{"formula": "Al4 As1 P3", "sg": "P-43m, no. 215", "xc": "PBEsol", "remark": "doubtful", "static dielectric constant": 10.8}
{"formula": "Pt2Mo-type VNi₂", "case": "(001) facet, 7.5 Å film", "xc": "MEAM (force field)", "surface energy [J/m²]": 2.44}
{"formula": "Ba2ZrSnO6", "sg": "Fm-3m", "case": "neutral Sn-on-Zr antisite, 40-atom cell, from the pure elements", "xc": "r2SCAN", "formation energy [eV]": 5.88}
{"formula": "Co1 Mn1 Ni6", "sg": "P4/mmm, no. 123", "xc": "revPBE", "magnetic moment [μB per atom]": 1.14}
{"formula": "In3 N4 Y1", "sg": "Pm-3m, no. 221", "xc": "LDA", "density of states within about 0.4 eV of the Fermi level [states/eV per atom]": 0.252}
{"formula": "P1 Zn1 Zr1", "sg": "P31m, no. 157", "case": "As_P (next to 3 Zn and 6 Zr), 1 in 9", "xc": "RPBE", "density of states within about 0.4 eV of the Fermi level [states/eV per atom]": 0.532}
{"formula": "Al1 In2 O6 Sc1", "sg": "Cm, no. 8", "xc": "PW91", "remark": "doubtful: the cell and its end members may not have kept one structure", "energy of mixing from InScO3 and InAlO3 in the C2/m structure [meV/atom]": 29.83}
{"formula": "MgIn2HfO6", "sg": "P-3m1", "case": "Sb substituting for Mg, 1 in 4", "xc": "PBEsol", "substitution energy [eV]": 3.15}
{"formula": "Al2 Ga1 In1 O6", "sg": "Cm, no. 8", "case": "v_Al[0] (4-fold site), 30-atom cell", "xc": "HSE06", "theoretical widest gap near the Fermi level [eV]": 1.976, "theoretical gap between filled and empty levels [eV]": 1.168, "net spin moment of the cell [μB]": 3, "largest spin moment on one atom [μB]": 0.700}
{"formula": "FeSi-type OsSi", "sg": "P2₁3, no. 198", "case": "(001) facet, 11.9 Å film", "xc": "PBEsol", "mean distance to the nearest neighbour [Å]": 2.370, "distance between the film's outermost nuclei [Å]": 10.70, "shortest distance between two atoms [Å]": 2.291}
{"formula": "Al1 Ga2 In1 S6", "sg": "Cm, no. 8", "case": "(010) facet, 5.5 Å film", "xc": "PBEsol", "mean distance to the nearest neighbour [Å]": 2.271, "distance between the film's outermost nuclei [Å]": 6.602, "shortest distance between two atoms [Å]": 2.194}
{"formula": "Bi4 S5 Te1", "case": "2D form", "xc": "PBEsol", "energy of mixing from Bi2Te3 and Bi2S3 as such sheets [meV/atom]": 54.87}
{"formula": "β-Ga2O3", "sg": "C2/m", "xc": "PBE+D4", "remark": "doubtful: it includes the strain energy of another functional's geometry", "formation energy [eV per atom]": -1.95, "lab value": "formation enthalpy = -1089 kJ/mol (298.15 K)"}
{"formula": "C2 Nb1 Ta1", "sg": "P4/mmm, no. 123", "case": "(110) facet, 6.7 Å film", "xc": "PBEsol", "mean distance to the nearest neighbour [Å]": 2.149, "distance between the film's outermost nuclei [Å]": 4.616, "shortest distance between two atoms [Å]": 2.071}
{"formula": "Ba4 Pb1 S8 Sn3", "sg": "P1, no. 1", "xc": "r2SCAN", "formation energy [eV per atom]": -1.52}
{"formula": "Al1 As3 Ga1 In1", "case": "(11-20)-oriented slab, about 8 Å thick (on the ordered crystal's own axes), with P for the outermost As", "xc": "PBE", "theoretical smallest direct gap [eV]": 1.447}
{"formula": "Mo3 Si8 W1", "sg": "Immm, no. 71", "case": "(010) facet, 3.9 Å film", "xc": "CHGNet 0.3.0 (machine-learned potential)", "surface energy [J/m²]": 0.88}
{"formula": "Ge7 S2 Se5 Sn1 Te1", "sg": "Pm, no. 6", "xc": "LDA", "electron effective mass [electron masses]": 0.23}
{"formula": "Co2 Si2 V1 W1", "sg": "Pmc2₁, no. 26", "case": "(010) facet, 6.8 Å film", "xc": "r2SCAN", "work function [eV]": 4.55}
{"formula": "Al1 Ga1 O3", "sg": "R-3, no. 148", "xc": "PBE", "volume [Å³ per atom]": 9.4}
{"formula": "CrSi2-type TaGe₂", "case": "(0001) facet, 4.5 Å film", "xc": "PET-OMat-S (machine-learned potential)", "surface energy [J/m²]": 1.46}
{"formula": "In6P2As3Sb", "sg": "Cm", "xc": "PBEsol+D3", "theoretical band gap [eV]": 0.00}
{"formula": "rutile TiO₂", "xc": "HSEsol", "theoretical widest gap near the Fermi level [eV]": 3.300, "theoretical gap between filled and empty levels [eV]": 3.300, "lab value": "band gap = 3.0 eV (rutile)"}
{"formula": "Al1 Ga1 Te2", "sg": "P3m1, no. 156", "case": "2D form, 1 layer", "xc": "MS2", "remark": "doubtful", "electron affinity [eV]": 3.28}
{"formula": "O8 Si3 Sn1", "sg": "Immm, no. 71", "xc": "r2SCAN", "formation energy [eV per atom]": -2.53}
{"formula": "Ge1 Si2", "sg": "C2/m, no. 12", "case": "(001) facet, 4.5 Å film, hydrogen-capped", "xc": "HSE06@PBE", "theoretical smallest direct gap [eV]": 2.648}
{"formula": "O4 Ta1 W1", "sg": "Cmmm, no. 65", "case": "(010) facet, 7.1 Å film", "xc": "PBE", "remark": "doubtful", "density of states within about 0.2 eV of the Fermi level [states/eV per atom]": 0.408}
{"formula": "WMoS4", "sg": "P-6m2", "case": "I substituting for S (next to 3 W), 1 in 16", "xc": "rVV10", "lattice constant a [Å]": 3.228, "lattice constant c [Å]": 12.77, "mean distance from the doped site to its 3 nearest neighbours [Å]": 2.853, "change in volume per atom [%]": 3.405}
{"formula": "CuCrS2", "sg": "R3m", "xc": "SevenNet-l3i5 (machine-learned potential)", "volume [Å³ per atom]": 16.4, "lab value": "volume = 16.20 Å³/atom (4 K, diffraction)"}
{"formula": "CsNaCl2", "sg": "R-3m", "xc": "PBEsol", "theoretical band gap [eV]": 4.45}
{"formula": "Ni2Cl3Br", "sg": "C2/m", "xc": "rev-vdW-DF2", "formation energy [eV per atom]": -0.72}
{"formula": "Al1 Cu1 Ga1", "sg": "F-43m, no. 216", "case": "Cu_Ga[0], 24-atom cell, from the pure elements", "xc": "r2SCAN", "formation energy [eV]": 0.58}